{"formula": "MoWS2Se2", "sg": "No. 6", "case": "+4.5% uniaxial strain along [100]", "xc": "PBE+D3(BJ)", "remark": "without LO-TO splitting", "highest-frequency Γ mode without LO–TO splitting [cm^-1]": 419}
{"formula": "Al2GaInN4", "sg": "No. 156", "case": "+0.5% uniaxial strain along [1-100]", "xc": "PET-OMAD-S (machine-learned potential)", "atomic volume [Å³/atom]": 12}
{"formula": "In4CuAg", "sg": "No. 97", "xc": "DFT-PBEsol", "average DOS within approximately ±0.2 eV of the Fermi level [states/eV per atom]": 0.387}
{"formula": "MoTiN2", "sg": "No. 164", "case": "+1% biaxial strain in the (0001) plane", "xc": "DFT-PBEsol", "atomic volume [Å³/atom]": 10}
{"formula": "Nb3TaSi3Ge", "sg": "No. 6", "case": "+2.4% uniaxial strain along [001], other dimensions held", "xc": "PET-MAD-S 1.6 (machine-learned potential)", "remark": "doubtful: it relaxed to a cell whose proportions differ from the given one's by over 8%", "E(ε) − E(0) [meV per atom]": 7.617, "axial stress under uniaxial loading (tensile positive) [GPa]": 6.283}
{"formula": "YSc4N5", "sg": "No. 166", "xc": "DFT (LDA)", "atomic volume [Å³/atom]": 11}
{"formula": "Al5Zn2Cu3", "sg": "No. 8", "case": "+2.4% uniaxial strain along [001]", "xc": "DFT (LDA)", "atomic volume [Å³/atom]": 14}
{"formula": "Cu2ZnSnSe4", "sg": "I-42m", "case": "at 2 GPa", "xc": "DFT-PBEsol", "atomic volume [Å³/atom]": 22, "lab value": "Cu2ZnSnSe4 (I-42m) at ambient pressure: volume 22.93 Å³/atom (diffraction)"}
{"formula": "Al2NP", "sg": "No. 160", "case": "-2% uniaxial strain along [1-100]", "xc": "PBE+D3", "atomic volume [Å³/atom]": 15}
{"formula": "FeMgO3", "sg": "No. 148", "xc": "DFT-PBE", "ΔEf [eV atom⁻¹]": -1.8}
{"formula": "Sn2CGe", "sg": "No. 8", "xc": "DFT-PBE", "ΔEf [eV atom⁻¹]": 0.6}
{"formula": "In2Ag2SSe3", "sg": "No. 5", "case": "-1.5% uniaxial strain along [100]", "xc": "DFT-PBE", "remark": "doubtful: the gap is so narrow that the bands may be crossed or inverted", "calculated energy gap [eV]": 0.1}